Calculated properties

compound	space group	method	result	observed
GaNb₂Ti₂C₃	P6₃/mmc	PET-OMat-S (machine-learned potential)	elastic constant C44 127.0 GPa; Poisson's ratio (Hill average) 0.234	-
Rh₆BaSi₄	P6̄m2	PET-OMat-S (machine-learned potential)	elastic constant C44 92.25 GPa; Poisson's ratio (Hill average) 0.298	-
SnGaCu	R3̄m	PET-OMAD-S (machine-learned potential)	elastic constant C44 18.68 GPa; Poisson's ratio (Hill average) 0.399; longitudinal speed of sound in a polycrystal 3.528 km/s; transverse speed of sound in a polycrystal 1.449 km/s; elastic Debye temperature 183.5 K	-
Sn₄NiPd₂	R3̄m	MACE-MPA-0 (machine-learned potential)	elastic constant C44 37.96 GPa; Poisson's ratio (Hill average) 0.355; longitudinal speed of sound in a polycrystal 3.769 km/s; transverse speed of sound in a polycrystal 1.787 km/s; elastic Debye temperature 216.7 K	-
Rh4Ni5	I4/mmm	SevenNet-0 (machine-learned potential)	elastic constant C44 105.8 GPa; Poisson's ratio (Hill average) 0.383; longitudinal speed of sound in a polycrystal 5.750 km/s; transverse speed of sound in a polycrystal 2.501 km/s; elastic Debye temperature 361.9 K	-
AlInZr₂	I4̄m2	PET-OMat-S (machine-learned potential)	elastic constant C44 36.17 GPa; Poisson's ratio (Hill average) 0.293	-
Hf3Zr2C2N3	R3m	SevenNet-0 (machine-learned potential)	elastic constant C44 128.6 GPa; Poisson's ratio (Hill average) 0.298	-
CdAgCsTe₂	I4̄m2	PET-OMAD-S (machine-learned potential)	elastic constant C44 7.22 GPa; Poisson's ratio (Hill average) 0.314; longitudinal speed of sound in a polycrystal 2.359 km/s; transverse speed of sound in a polycrystal 1.229 km/s; elastic Debye temperature 128.6 K	-
InNi₃	I4/mmm	PET-OMat-S (machine-learned potential)	elastic constant C44 80.39 GPa; Poisson's ratio (Hill average) 0.349; longitudinal speed of sound in a polycrystal 4.928 km/s; transverse speed of sound in a polycrystal 2.376 km/s; elastic Debye temperature 338.4 K	InNi3 (P63/mmc): Debye temperature 297 K (single crystal, calorimetric, low-temperature specific heat)
Ta3Nb4C2N5	P3m1	PET-OMat-S (machine-learned potential)	elastic constant C44 171.9 GPa; Poisson's ratio (Hill average) 0.241	-
Cu₂RhSc	I4/mmm	PET-OMAD-S (machine-learned potential)	elastic constant C44 79.51 GPa; Poisson's ratio (Hill average) 0.325; longitudinal speed of sound in a polycrystal 5.108 km/s; transverse speed of sound in a polycrystal 2.603 km/s; elastic Debye temperature 362.8 K	-
Mg5HfAg4	P4/mmm	PET-OMAD-S (machine-learned potential)	elastic constant C44 56.83 GPa; Poisson's ratio (Hill average) 0.313; longitudinal speed of sound in a polycrystal 4.042 km/s; transverse speed of sound in a polycrystal 2.109 km/s; elastic Debye temperature 266.2 K	-
alpha-RbN3	I4/mcm	PET-OMat-S (machine-learned potential)	elastic constant C44 7.68 GPa; Poisson's ratio (Hill average) 0.268; longitudinal speed of sound in a polycrystal 3.449 km/s; transverse speed of sound in a polycrystal 1.943 km/s; elastic Debye temperature 238.1 K	-
TlNO₂	P3₁21	MACE-MPA-0 (machine-learned potential)	elastic constant C44 3.58 GPa; Poisson's ratio (Hill average) 0.422; longitudinal speed of sound in a polycrystal 2.144 km/s; transverse speed of sound in a polycrystal 0.788 km/s; elastic Debye temperature 101.7 K	-
Al₄Co₃Mn	P4/mmm	PET-OMat-S (machine-learned potential)	elastic constant C44 137.8 GPa; Poisson's ratio (Hill average) 0.259; longitudinal speed of sound in a polycrystal 6.957 km/s; transverse speed of sound in a polycrystal 3.967 km/s; elastic Debye temperature 574.3 K	-
ZnLaPS	R3̄m	MACE-MPA-0 (machine-learned potential)	elastic constant C44 31.28 GPa; Poisson's ratio (Hill average) 0.343; longitudinal speed of sound in a polycrystal 4.481 km/s; transverse speed of sound in a polycrystal 2.192 km/s; elastic Debye temperature 256.5 K	-
AgCo₂	P3̄m1	MACE-MPA-0 (machine-learned potential)	elastic constant C44 38.68 GPa; Poisson's ratio (Hill average) 0.336; longitudinal speed of sound in a polycrystal 4.940 km/s; transverse speed of sound in a polycrystal 2.455 km/s; elastic Debye temperature 345.4 K	-
Bi₃AgTe₄	I4/mmm	MACE-MPA-0 (machine-learned potential)	elastic constant C44 6.41 GPa; highest zone-centre vibration of the computed cell 96.89 cm⁻¹; Poisson's ratio (Hill average) 0.343; longitudinal speed of sound in a polycrystal 2.673 km/s; transverse speed of sound in a polycrystal 1.307 km/s; elastic Debye temperature 136.7 K	-
Ni₂La₂O₅	P4₂/m	r2SCAN meta-GGA	elastic constant C44 50.40 GPa; Poisson's ratio (Hill average) 0.312; longitudinal speed of sound in a polycrystal 5.871 km/s; transverse speed of sound in a polycrystal 3.070 km/s; elastic Debye temperature 433.5 K	-
Ni₄Pd₃	R3m	PET-OMat-S (machine-learned potential)	elastic constant C44 61.91 GPa; Poisson's ratio (Hill average) 0.333; longitudinal speed of sound in a polycrystal 5.185 km/s; transverse speed of sound in a polycrystal 2.596 km/s; elastic Debye temperature 369.5 K	-
γ′-GaSe	R-3m	r2SCAN+D3(BJ)	elastic constant C44 9.45 GPa; Poisson's ratio (Hill average) 0.241	-
PdFe₂Ti₃	P4/mmm	EAM (force field)	elastic constant C44 89.68 GPa; Poisson's ratio (Hill average) 0.370; longitudinal speed of sound in a polycrystal 5.297 km/s; transverse speed of sound in a polycrystal 2.403 km/s; elastic Debye temperature 327.6 K	-
ZnAu₃Y₄	P4/mmm	PET-OMat-S (machine-learned potential)	elastic constant C44 32.66 GPa; Poisson's ratio (Hill average) 0.324; longitudinal speed of sound in a polycrystal 3.542 km/s; transverse speed of sound in a polycrystal 1.806 km/s; elastic Debye temperature 211.1 K	-
Al₂Cu₃Te₆	R3	PET-OMat-S (machine-learned potential)	elastic constant C44 8.54 GPa; highest zone-centre vibration of the computed cell 299.8 cm⁻¹; Poisson's ratio (Hill average) 0.355; longitudinal speed of sound in a polycrystal 2.922 km/s; transverse speed of sound in a polycrystal 1.384 km/s; elastic Debye temperature 151.9 K	-